Calculated properties

When SnTe (Fm-3m) is measured, the longitudinal speed of sound is 3005 m/s, the transverse speed of sound is 1750 m/s (ultrasonic pulse echo) and the Debye temperature is 150 K (rock salt, 300 K). r²SCAN predicts that beta-tin telluride has an aggregate compressional wave velocity V_P of 3.666 km s⁻¹, a transverse wave speed c_T in a polycrystalline solid of 2.203 km s⁻¹ and a θ_D from elastic constants of 227.9 K.
GGA-PBEsol predicts that Cu7Ga [Fm-3m] has an aggregate compressional wave velocity V_P of 5.150 km s⁻¹, a transverse wave speed c_T in a polycrystalline solid of 2.598 km s⁻¹ and a θ_D from elastic constants of 382.4 K.
GGA-PBEsol gives AlGa₅As₆ [#21] an aggregate compressional wave velocity V_P of 5.017 km s⁻¹, a transverse wave speed c_T in a polycrystalline solid of 2.908 km s⁻¹ and a θ_D from elastic constants of 339.4 K.
GGA-PBEsol gives B₃N₂P [#21] an aggregate compressional wave velocity V_P of 13.48 km s⁻¹, a transverse wave speed c_T in a polycrystalline solid of 8.671 km s⁻¹ and a θ_D from elastic constants of 1437 K.
PET-OMat-S (machine-learned potential) gives AgAuZrMg [#216] an aggregate compressional wave velocity V_P of 3.893 km s⁻¹, a transverse wave speed c_T in a polycrystalline solid of 1.830 km s⁻¹ and a θ_D from elastic constants of 229.4 K.
GGA-PBEsol gives Ba3SrBi2In2S10 [Cm] an aggregate compressional wave velocity V_P of 3.781 km s⁻¹, a transverse wave speed c_T in a polycrystalline solid of 2.090 km s⁻¹ and a θ_D from elastic constants of 234.2 K.
GGA-PBEsol predicts that Ba₂Sr₂AsBiO [#44] has an aggregate compressional wave velocity V_P of 3.485 km s⁻¹, a transverse wave speed c_T in a polycrystalline solid of 1.983 km s⁻¹ and a θ_D from elastic constants of 207.2 K.
GGA-PBEsol gives TiTaW4 [Cmmm] an aggregate compressional wave velocity V_P of 4.865 km s⁻¹, a transverse wave speed c_T in a polycrystalline solid of 2.500 km s⁻¹ and a θ_D from elastic constants of 331.4 K.
Experimentally, Si (Fd-3m) at ambient pressure has a longitudinal speed of sound of 8.47 km/s and a transverse speed of sound of 5.84 km/s (approximate, anisotropic). Experimentally, Si (Ia-3) at ambient pressure has a Debye temperature of 517 K (polycrystal, calorimetric, low-temperature heat capacity). PET-OMAD-S (machine-learned potential) predicts that silicon-III (under 4 GPa) has an aggregate compressional wave velocity V_P of 7.091 km s⁻¹, a transverse wave speed c_T in a polycrystalline solid of 3.037 km s⁻¹ and a θ_D from elastic constants of 395.8 K.
GGA-PBEsol predicts that half-Heusler RhTiSb [#216] has an aggregate compressional wave velocity V_P of 5.422 km s⁻¹, a transverse wave speed c_T in a polycrystalline solid of 2.736 km s⁻¹ and a θ_D from elastic constants of 344.7 K.
PET-MAD-S 1.6 (machine-learned potential) predicts that Ca₃NF₃ [#221] has an aggregate compressional wave velocity V_P of 7.447 km s⁻¹, a transverse wave speed c_T in a polycrystalline solid of 4.499 km s⁻¹ and a θ_D from elastic constants of 591.3 K.
GGA-PBEsol predicts that Cs4ZnAsP [R3m] has an aggregate compressional wave velocity V_P of 2.383 km s⁻¹, a transverse wave speed c_T in a polycrystalline solid of 1.271 km s⁻¹ and a θ_D from elastic constants of 121.3 K.
PET-OMAD-S (machine-learned potential) predicts that Ga₂Pd [#225] has an aggregate compressional wave velocity V_P of 4.067 km s⁻¹, a transverse wave speed c_T in a polycrystalline solid of 1.568 km s⁻¹ and a θ_D from elastic constants of 205.4 K.
MACE-MPA-0 (machine-learned potential) gives NaCdAs [F-43m] an aggregate compressional wave velocity V_P of 3.857 km s⁻¹, a transverse wave speed c_T in a polycrystalline solid of 2.117 km s⁻¹ and a θ_D from elastic constants of 242.7 K.
GGA-PBEsol gives Y₄N₂Br₃Cl₃ [#8] an aggregate compressional wave velocity V_P of 3.107 km s⁻¹, a transverse wave speed c_T in a polycrystalline solid of 1.868 km s⁻¹ and a θ_D from elastic constants of 212.6 K.
PET-OMAD-S (machine-learned potential) gives In₂Mg₆N [#225] an aggregate compressional wave velocity V_P of 4.702 km s⁻¹, a transverse wave speed c_T in a polycrystalline solid of 2.575 km s⁻¹ and a θ_D from elastic constants of 319.9 K.